Computed values

Formula & Symmetry & System & Functional & Remark & Result & measured \\
\hline
NiP & Cmcm & - & DFT-PBEsol & - & ΔEf -0.48 eV per atom & - \\
ReCo₃ & P6₃/mmc & - & DFT-PBEsol & doubtful & density of states within about 0.2 eV of the Fermi energy 1.192 states/eV per atom & - \\
ordered Hg₀.₃₇₅Zn₀.₆₂₅S₀.₈₇₅Se₀.₁₂₅ & P3m1 & - & DFT-PBEsol & - & frequency of the lowest Γ-point optical mode (negative values denote imaginary frequencies) 18.15 cm^-1 & - \\
1T-TiS2 & P-3m1 & +2% uniaxial strain along [0001], other dimensions held & HSE06+D3(BJ) & - & calculated energy gap 0.59 eV & TiS2 (P-3m1): band gap 0.3 eV (give or take 0.1, an indirect gap, at an unstated temperature, by angle-resolved photoemission, on a nearly stoichiometric sample) \\